First-principles data

## Zr<sub>4</sub>TlC<sub>3</sub>Sb (R3m, #160)
DFT-r2SCAN results
atomic volume: 17.1 Å³/atom

## MgRu30Zn4Si (C2/m)
DFT-r2SCAN results
atomic volume: 13.6 Å³/atom

## Os<sub>2</sub>WAl (Fm-3m, #225), no spin
r²SCAN+rVV10 results
atomic volume: 14.3 Å³/atom

## Li2TiN2 (I41/acd)
DFT-r2SCAN results
atomic volume: 11.0 Å³/atom

## Sr5O4 (R-3m)
r²SCAN+rVV10 results
atomic volume: 20.0 Å³/atom

## MnFeSi (P3m1, #156)
DFT-r2SCAN results
atomic volume: 10.6 Å³/atom

## Zr<sub>6</sub>Ni<sub>16</sub>Si<sub>7</sub> G-phase
DFT-r2SCAN results
atomic volume: 12.7 Å³/atom

## Na2W4O13 (P-1), no spin
DFT-r2SCAN results
atomic volume: 13.8 Å³/atom

## Be<sub>6</sub>BPO<sub>4</sub>N<sub>4</sub> (Pnma, #62)
r²SCAN+rVV10 results
atomic volume: 7.1 Å³/atom

## HfSiO (P4/nmm, #129)
DFT-r2SCAN results
atomic volume: 14.7 Å³/atom

## fcc Ac, no spin
DFT-r2SCAN results
atomic volume: 46.2 Å³/atom

## Zn5Ni24CrO30 (C2/m)
r²SCAN+U results
atomic volume: 9.3 Å³/atom

## Zr<sub>3</sub>Ti<sub>3</sub>W<sub>4</sub>Se<sub>6</sub>S<sub>14</sub> (P3, #143)
r²SCAN+rVV10 results
atomic volume: 21.4 Å³/atom

## Sc<sub>6</sub>Hf<sub>15</sub>C<sub>19</sub> (P-3, #147)
DFT-r2SCAN results
atomic volume: 13.3 Å³/atom

## MgZnP4 (P41)
LAK results
atomic volume: 21.8 Å³/atom

## Mg(OH)F (R-3m, #166)
r²SCAN+rVV10 results
atomic volume: 8.9 Å³/atom
measured: Mg(OH)F (Pnma): volume 9.10 Å³/atom (diffraction)